DFT results

1. Pb5Se4Te in R-3m, (11-20) surface, 4.4 Å film: PBEsol VBM depth below vacuum 4.80 eV
2. monoclinic InGaO3(100) surface in C2/m, 12.7 Å film: LDA VBM depth below vacuum 7.06 eV
3. TiBi2AlO6(11-20) surface in R-3, 11.1 Å film: PBEsol VBM depth below vacuum 4.71 eV
4. Y2O3 in R-3c, (0001) surface, 7.6 Å film: HSE06 VBM depth below vacuum 4.95 eV
5. InAlS3(11-20) surface in R3c, 9.5 Å film: PBEsol VBM depth below vacuum 6.18 eV
6. TeSe in C2, (100) surface, 16.7 Å film: PBEsol VBM depth below vacuum 5.06 eV
7. Si3GeSn2(11-20) surface in P3m1, 8.2 Å film, hydrogen-capped: PBEsol VBM depth below vacuum 4.52 eV
8. ordered In0.75Al0.25P(010) surface in Cm, 10.3 Å film: HSE06@PBE VBM depth below vacuum 5.74 eV
9. K2ClBr in P4/mmm, (110) surface, 13.1 Å film: PBE VBM depth below vacuum 6.11 eV
10. YNbO4 in P2/c, (010) surface, 10.8 Å film: r2SCAN VBM depth below vacuum 7.35 eV
11. In6TeSSe4 in Cm, 2D sheet, 2 layers: LDA (remark: doubtful) VBM depth below vacuum 5.61 eV
12. SiH in P-3m1, 2D sheet, 4 layers: r²SCAN+D3(BJ) VBM depth below vacuum 5.29 eV
13. ε-InSe, 2D sheet, 2 layers: PBE+D3 VBM depth below vacuum 5.63 eV
14. InGa2As3(010) surface in Imm2, 6.2 Å film: HSE03 VBM depth below vacuum 5.29 eV
15. ordered Ge0.5Si0.5O2(001) surface in P21, 21.4 Å film: PBE0@PBE VBM depth below vacuum 9.91 eV
16. BaAg2S2 in P-3m1, (11-20) surface, 6.5 Å film: PBE VBM depth below vacuum 3.95 eV
17. wurtzite HgS in P63mc, (10-10) surface, 3.7 Å film: PBE VBM depth below vacuum 5.48 eV; vs observed: HgS (phase not stated): ionisation energy 5.9 eV (photoelectric threshold)
18. beta-Sn3N4(0001) surface, 3.4 Å film: PBE VBM depth below vacuum 5.87 eV; vs observed: Sn3N4 (Fd-3m): ionisation energy 5.9 eV (film)
19. ScFeCl6, 2D sheet: PBEsol VBM depth below vacuum 7.43 eV
20. wurtzite SnC in P63mc, (11-20) surface, 5.3 Å film, hydrogen-capped: HSE06@PBE VBM depth below vacuum 5.52 eV
21. InS in C2/m, sheet, 3 layers: PBEsol+D3(BJ) VBM depth below vacuum 5.82 eV
22. KCl(001) surface, 6.2 Å film: r2SCAN VBM depth below vacuum 6.55 eV; vs observed: KCl (Fm-3m): ionisation energy 8.6 eV (slow-electron absorption)
23. WMoS2O2, sheet: PBEsol+U VBM depth below vacuum 5.60 eV
24. Bi2Sb2SeTe5 in Pm, sheet, 1 layer: rev-vdW-DF2 (remark: doubtful) VBM depth below vacuum 5.32 eV